First-principles data

According to GW (G0W0 from PBE), wurtzite GaAs (under 0.5 GPa) has a computed energy gap of 0.88 eV. As measured, GaAs (cubic, F-43m) at ambient pressure has a band gap of 1.42 eV (direct).

At the PBE+U level, KCoHf2F11 [C2/m] shows a cell length a of 9.385 angstrom, a b-axis length of 7.043 angstrom, a c-axis lattice parameter of 7.744 angstrom and an angle between the a and c axes of the conventional cell of 114.7 degrees.

At the PBEsol level, SnGeSi2O8 [P2/m] (-0.75% biaxial strain in the (001) plane) shows a harmonic average of the effective mass of holes over crystal directions of 1.347 m0, a strain-induced change in total energy of 1.381 meV/atom and a mean in-plane stress σ$_{∥}$ (positive = tensile) of -2.933 GPa.

At the PBEsol level, Ag1 O7 Sc1 Ta2 [P4/mmm] shows a calculated density of 6.870 g cm⁻³, an average nearest-neighbour interatomic distance of 2.067 angstrom, a cell length a of 3.764 angstrom, a c-axis lattice parameter of 10.69 angstrom and an average distance from the Sc site to its 12 nearest neighbors of 2.556 angstrom.

According to PBE, ordered WSe$_{1.25}$Te$_{0.75}$ [Cm] (remark: doubtful: it includes the strain energy of another functional's geometry) has an enthalpy of formation of -0.28 eV atom⁻¹.

At the PET-MAD-S 1.6 (machine-learned potential) level, ordered CdS$_{0.5}$Se$_{0.5}$ [P3m1] (12% unlike-species pairs, P3m1 ordering) shows an average volume per atom of 27.0 Å3/atom.

At the PBEsol level, K2NiF4-type Ba$_{2}$SnO$_{4}$ shows a lowest ω$_{opt}$(Γ) (< 0 if imaginary) of 86.31 1/cm, a mean clamped-ion dielectric constant of 4.373, a zero-frequency electronic refractive index (directional average) of 2.091 and a refractive index difference n$_{e}$ − n$_{o}$ of 0.039.

At the PBE level, Pb1 Si1 Sn1 [Cm] (with the lattice vectors of SnGeSi) shows an average nearest-neighbour interatomic distance of 2.419 angstrom and an average distance from the Pb site to its 4 nearest neighbors of 2.664 angstrom.

According to PW91, Cu3 K1 Mn1 S4 [P$\bar{4}$3m] has a computed energy gap of 0.00 eV.

According to PBE, C2 Ta1 W1 [P$\bar{6}$m2] has an enthalpy of formation of -0.17 eV atom⁻¹.

At the HSEsol level, 4H-Ba$_{0.5}$Sr$_{0.5}$MnO$_{3}$ (remark: not the ground state) shows a magnetic moment of 0.60 Bohr magnetons per atom.

At the PBE level, hcp Au [P63/mmc] shows a C$_{13}$ of 113.7 GPa, a C$_{33}$ of 191.3 GPa, a C$_{44}$ of 20.16 GPa, a polycrystalline Poisson's ratio ν (Hill average) of 0.416, an isotropic aggregate V$_{P}$ of 3.129 km/s and a speed of sound (shear waves, polycrystal) of 1.188 km/s. Measurements on Au (Fm-3m) find a Poisson's ratio of 0.44 (293 K), a longitudinal speed of sound of 3.24 km/s (polycrystal, 295 K) and a transverse speed of sound of 1200 m/s (293 K, hard-drawn).